Simulation summary

In experiments on MgZn2O3 (alloy, P63mc), the band gap is 3.99 eV (film, optical transmission). At the GGA-PBE level, monoclinic MgZn2O3 (Cm, monoclinic) (Cm order with 44% unlike pairs) shows a calculated band gap of 1.31 eV.

At the rVV10 level, trigonal Al4TeSeS2 (P3m1, trigonal) (at 3 GPa) shows a mean atomic volume of 23.6 Å^3/atom.

According to rev-vdW-DF2, hexagonal In2PCl (P-6m2, hexagonal) has a mean atomic volume of 34.1 Å^3/atom.

At the MACE-MPA-0 (machine-learned potential) level, a free-standing 2D crystal of VPBr (+2% biaxial strain in its plane) shows an E_strain of 5.213 meV/atom and an average in-plane stress σ_2D (+ tensile, − compressive) of 1.229 N/m.

At the SevenNet-l3i5 (machine-learned potential) level, trigonal Cd2SeTe (P3m1, trigonal) (+2.25% biaxial strain in the (0001) plane, other dimensions held) (remark: without LO-TO splitting) shows a highest Γ-point phonon frequency of 155 cm-1.

According to PET-OMAD-S (machine-learned potential), hexagonal SiSn (P63mc, hexagonal) has a mean atomic volume of 26.9 Å^3/atom.

According to PET-MAD-S 1.6 (machine-learned potential), rhombohedral Co4GeSi3 (R3, rhombohedral) (-3% biaxial strain in the (10-10) plane) has an E_strain of 24.22 meV/atom and a ⟨σ_∥⟩ (tension positive) of -12.62 GPa.

According to GGA-PBEsol, monoclinic K2TaNbO6 (Pm, monoclinic) (-1.5% biaxial strain in the (001) plane) (remark: without LO-TO splitting) has a highest Γ-point phonon frequency of 835 cm-1.

At the MACE-MPA-0 (machine-learned potential) level, monoclinic In5AlPSb5 (Cm, monoclinic) (-1% uniaxial strain along [100]) shows an E_strain of 0.349 meV/atom and a tension-positive uniaxial stress of -0.329 GPa.

At the GGA-PBE level, ReMoO6 (P4/nmm) (-1.5% biaxial strain in the (001) plane) shows a mean atomic volume of 13.6 Å^3/atom.

At the MACE-MPA-0 (machine-learned potential) level, tetragonal IrRhAl2 (P4/mmm, tetragonal) shows a single-crystal elastic constant C44 of 125.4 GPa, a ν (Hill average) of 0.297, an isotropic aggregate V_P of 5.922 km/s, a polycrystalline transverse sound velocity of 3.182 km/s and an elastic Debye temperature θ_D of 443.4 K.

At the GGA-PBE level, monoclinic HfSnSi2O8 (Pm, monoclinic) shows a ΔH_f of -2.38 eV/atom.

According to DFT-LDA, trigonal Ge2Si (P3m1, trigonal) has a calculated band gap of 0.45 eV.

At the DFT-LDA level, rhombohedral alumina (Al2O3) (R-3, rhombohedral) (+2% uniaxial strain along [0001]) shows an electron effective mass m* of 0.39 m0.

At the HSE03 level, Bi2Sb2S3Se3 (R3m) (at 1 GPa) shows a calculated minimum vertical band gap of 0.505 eV.

According to GGA-PBE, Al7P2As5 (R3m) has a volumetric mass density of 3.261 g/cm3, a mean nearest-neighbour (NN) spacing of 2.437 angstrom, a length of lattice vector a of 4.006 angstrom, a cell length c of 68.72 angstrom and a ⟨d_NN⟩ (Al site, 4-fold coordination) of 2.454 angstrom.

At the DFT-LDA level, FeB-type HfSi (Pnma) (+4.5% shear strain between [010] and [100]) shows a mean nearest-neighbour (NN) spacing of 2.514 angstrom, a distance from silicon to the closest atom in its first coordination shell of 2.415 angstrom and a maximum distance from Si to its first-shell neighbors of 2.850 angstrom.

At the r2SCAN+D3(BJ)-ATM level, Ca2H3PO6 (P-62m) shows a static ε_r of 11.5.

At the PET-OMAD-S (machine-learned potential) level, Cu2NiSn (Amm2) (+2.25% uniaxial strain along [100], other dimensions held) shows an E_strain of 4.370 meV/atom and a tension-positive uniaxial stress of 4.492 GPa.

According to GGA-PBE, Co5Cu3 (P-6m2) (on the lattice of Co5Pd3) has a calculated band gap of 0.00 eV.

At the GGA-PBEsol level, Ba2SbTaO6 (P4/mmm) shows a mean atomic volume of 14.9 Å^3/atom.

At the SevenNet-l3i5 (machine-learned potential) level, hexagonal La2LuScO6 (P-6m2, hexagonal) shows a compression modulus of 130 GPa.

At the MACE-MPA-0 (machine-learned potential) level, InSc2AlN4 (P-4m2) (-2.25% uniaxial strain along [100]) shows a mean atomic volume of 13.7 Å^3/atom.

According to CHGNet 0.3.0 (machine-learned potential), monoclinic AgPd2FeO4 (C2/m, monoclinic) has a lowest optical phonon frequency at Γ (imaginary shown as negative) of 50.02 cm-1.